Simulation summary

## BaGd2ZnO5 (space group Pnma, orthorhombic)
r2SCAN results
formation energy: -3.09 eV per atom

## eulytite-type Bi4Ge3O12
HSEsol results
formation energy: -1.53 eV per atom

## Nb5Ge3 (space group I4/mcm)
HSE06 results
formation energy: -0.61 eV per atom

## Hf2SnC MAX phase
optB88-vdW results
formation energy: -0.79 eV per atom

## rock-salt GeTe
PBE results
formation energy: -0.07 eV per atom
measured: GeTe (R3m): formation enthalpy = -7.8 kcal/mol, or -0.169 eV/atom (298 K)

## WB4 (space group P63/mmc)
r2SCAN0 results
formation energy: -0.24 eV per atom

## Cr23C6 (space group Fm-3m, cubic)
vdW-DF-cx results
formation energy: -0.14 eV per atom
measured: formation enthalpy = -328.4 kJ/mol (cubic, 298 K)

## Na2Ti2Sb2O (space group I4/mmm)
HSEsol results
formation energy: -1.23 eV per atom

## alpha-Ta2C (space group P-3m1, trigonal)
r2SCAN+D4 results
formation energy: -0.70 eV per atom
measured: formation enthalpy = -210 kJ/mol (298.15 K)

## FeSi-type OsSi (space group P213, cubic)
r2SCAN results
formation energy: -0.38 eV per atom
measured: formation enthalpy = -65.2 kJ/mol (298 K)

## YAu2 (space group I4/mmm, tetragonal)
PBE results
formation energy: -0.88 eV per atom
measured: formation enthalpy = -253.8 kJ/mol (high-temperature direct synthesis calorimetry)

## Tl2BiP2S7 (space group C2/c, monoclinic)
HSE06+D3 results
remark: D3 may have made this false
formation energy: -0.46 eV per atom

## FeO (space group Fm-3m)
BEEF-vdW, with its ensemble's spread results
formation energy: -0.92 eV per atom
measured: formation enthalpy = -272 kJ/mol

## rock-salt SrS (space group Fm-3m, cubic)
optB86b-vdW results
formation energy: -2.31 eV per atom
measured: formation enthalpy = -108.1 kcal/mol (NaCl type)

## orthorhombic FeSi2
revPBE+D3 results
formation energy: -0.64 eV per atom
measured: formation enthalpy = -81.2 kJ/mol (298 K)

## beta-FeSO4
PBE results
formation energy: -1.20 eV per atom
measured: FeSO4 (phase not stated): formation enthalpy = -928 kJ/mol, or -1.6 eV/atom (298 K)

## CaC2-type LuC2
PBEsol results
formation energy: -0.16 eV per atom
measured: formation enthalpy = -117 kJ/mol, or -0.404 eV/atom (298 K)

## K2Au2SnS4 (space group P-1)
LAK results
formation energy: -0.87 eV per atom

## defect chalcopyrite HgGa2Se4
HSE06 results
formation energy: -0.62 eV per atom

## Pb3BiV3O12 (space group Cc, monoclinic)
revTPSS results
formation energy: -1.89 eV per atom

## MnV2O4 (space group Fd-3m)
SCAN results
formation energy: -2.50 eV per atom

## cubic double perovskite Ba2YbTaO6
PBE results
formation energy: -3.01 eV per atom

## Lu5Sn3 (space group P63/mcm, hexagonal)
r2SCAN+D4 results
formation energy: -0.76 eV per atom

## Mo5Ge3 (space group P63/mcm, hexagonal)
r2SCAN+D3 results
formation energy: -0.02 eV per atom

## α-AgGaO2 (space group R-3m)
LAK results
formation energy: -1.50 eV per atom

## Hf5Sn3 (space group P63/mcm)
optB86b-vdW results
formation energy: -0.40 eV per atom

## La2ZrS5 (space group Pnma, orthorhombic)
SCAN results
formation energy: -2.31 eV per atom

## olivine-type BeAl2O4
r2SCAN results
formation energy: -3.24 eV per atom
measured: formation enthalpy = -2301 kJ/mol (298 K)

## RbSn2Br5 (space group I4/mcm)
r2SCAN, corrected for spin-orbit coupling results
formation energy: -1.15 eV per atom

## Nd10OSe14 (space group I41/acd, tetragonal)
BLYP results
formation energy: -2.00 eV per atom

## berndtite (SnS2) (space group P-3m1, trigonal), r2SCAN+rVV10 optimized structure
RPA results
remark: from white Sn
formation energy: -0.55 eV per atom
measured: formation enthalpy = -167 kJ/mol, or -0.577 eV/atom (298 K)

## NiSO4 (space group Cmcm, orthorhombic)
B3LYP results
formation energy: -1.43 eV per atom
measured: formation enthalpy = -873 kJ/mol (powder, 298.15 K, calorimetry)